DFT results

crystal  space group  case  theory  calculated band gap Eg [eV]  experiment
Co2Nb3Ge4  C2/m  on the lattice of Co2Hf3Ge4  HSE06  0.00  -
Pb3ZnSSe3  Amm2  -  evGW0@r²SCAN  1.03  -
TiAl7  Fm-3m  -  HSE06  0.00  -
TiNiAl6  C2/m  at 5 GPa  PBEsol  0.00  -
Ni4GeS4Se  R3m  -  HSE06  0.00  -
NaCuIn2Se4  Ama2  -  HSE06  0.37  -
Cd4STe3  P3m1  -  HSE06  1.11  -
Na2ScRuO6  P4/mmm  P4/mmm order with 67% unlike pairs  HSE06  0.00  -
C10H12As2O8S2  P-1  -  LDA  1.24  -
Zr3Te2Se  C2/m  -  BEEF-vdW  0.00  -
Li2BaSiO4  I-42m  -  GW (G0W0@HSE06)  7.47  -
Ba2ZnO3  Immm  +2% uniaxial strain along [100]  GW (G0W0@HSE06)  2.25  -
C9H7P3  P-1  on the lattice of C9H7As3  HSE06+D3(BJ)  1.59  -
rhombohedral LaAlO3  R-3c  -  HSE06  5.50  band gap 5.6 eV (single crystal, optical measurement)
SnSi8C  R3m  -2.4% uniaxial strain along [11-20], other dimensions held  HSEsol  0.00  -
scandium(III) telluride (Sc2Te3)  Fddd  +2.4% shear strain between [100] and [001]  HSE06  0.66  -